Cu6SnMoSe4S4 (space group Imm2) by DFT (PBEsol) → calculated minimum direct band gap 0.162 eV
Al4As3Sb (space group Pmm2), 3 GPa by hybrid DFT (HSE06) → calculated minimum direct band gap 1.442 eV
tetragonal SrHfO3 (space group I4/mcm), +4.5% (100) biaxial strain by mTASK → calculated minimum direct band gap 5.137 eV [experimental value: SrHfO3 (Pnma): band gap 6.1 eV (film, spectroscopic ellipsometry)]
pyrite-type MgF2, 4 GPa by hybrid DFT (HSE06) → calculated minimum direct band gap 9.698 eV [experimental value: MgF2 (P42/mnm) at ambient pressure: optical gap 11.8 eV (single crystal, approximate one-photon absorption edge)]